First-principles data

At the LDA level, Hf3Nb3CrN7 (space group Cm) (+0.75% biaxial strain in the (010) plane) shows a longest Cr bond length in the first coordination shell of 2.269 Å and an ε⊥ (normal to the (010) plane) of -0.531 %.
According to HSE06@PBE, MgZn₂O₃ (space group P3m1) has a calculated bandgap of 2.99 eV. As measured, MgZn2O3 (alloy, P63mc) has a band gap of 3.99 eV (film, optical transmission).
At the SevenNet-0 (machine-learned potential) level, CoCuAl2 (space group P4/mmm) shows a C44 of 38.36 GPa, a ν (Hill average) of 0.374, a polycrystalline longitudinal sound velocity of 5.465 km/s, an isotropic aggregate VS of 2.454 km/s and a θD from elastic constants of 354.2 K.
According to PBEsol, ordered Sn₀.₂₅Si₀.₇₅O₂ (space group P2/m) (uniaxial strain ∥ [001]: +1.5%, transverse dimensions constant) has a static dielectric constant κ of 12.1.
At the PBEsol level, MgIn2HfO6 (space group P-3m1) (+2.25% uniaxial strain along [11-20], other dimensions held) shows an electron effective mass of 0.29 m₀.
At the MACE-MPA-0+D3(BJ) (machine-learned potential) level, Fe2P-type BaI₂ shows a volume of 41.1 Å^3/atom. Experiment gives BaI2 (Pnma) a volume of 42.18 Å³/atom (diffraction).
At the PBE level, ordered CsNiCl₁.₅I₁.₅ (space group Cm) (uniaxial strain ε = +0.5% along [001]) shows a highest spin magnetic moment among all atomic sites of 1.365 μ_B, a total energy per atom referenced to zero strain of 0.061 meV/atom and a uniaxial stress (tension positive) of 0.156 GPa.
At the PET-OMAD-S (machine-learned potential) level, WMoAl10 (space group P312) shows an arithmetic mean of the Voigt and Reuss shear moduli of 96.39 GPa, a Young's modulus (Voigt–Reuss–Hill average) of 233.0 GPa, a C11 of 245.6 GPa, a C12 of 64.47 GPa, a C13 of 75.54 GPa and a C33 of 281.7 GPa.
At the rigid-ion Morse (force field) level, ordered Sn₀.₅Ge₀.₂₅Si₀.₂₅O₂ (space group Cmm2) shows a volume of 10.4 Å^3/atom.
According to r2SCAN, TaNbC (space group P3̄m1) has an E_form of -0.68 eV atom⁻¹.
According to PBEsol, ordered In₀.₇₅Al₀.₂₅N (space group Pc) (+2% (001) biaxial strain) has a calculated bandgap of 0.22 eV.
At the PBEsol level, BaPd₂ (space group Fd3̄m) (with the lattice vectors of CaPd₂) shows a min. optical phonon freq. at Γ (imag. as negative) of 80.60 cm⁻¹.
According to PET-OMat-S (machine-learned potential), TiNbV₂N₄ (space group P3m1) has an arithmetic mean of the Voigt and Reuss shear moduli of 72.81 GPa, a Young's modulus (Voigt–Reuss–Hill average) of 198.1 GPa, a C11 of 322.9 GPa, a C12 of 247.0 GPa, a C13 of 120.7 GPa and a C33 of 505.7 GPa.
At the PBE level, Pb₂SnTiO₆ (space group Amm2) shows a theoretical density of 8.139 g/cm³, an avg. NN distance rNN of 2.039 Å, a unit-cell edge length a of 7.993 Å, a length of lattice vector b of 5.805 Å, a length of lattice vector c of 5.953 Å and an average nearest-neighbor distance at the 6-coordinate Sn site of 2.086 Å.
At the PBEsol level, InAgCu₂ (space group P3̄m1) shows an E_form of 0.19 eV atom⁻¹.
According to PBE+U, Mg₂₄LuEu₄ (space group I4̄3m) has a unit-cell edge length a of 11.49 Å.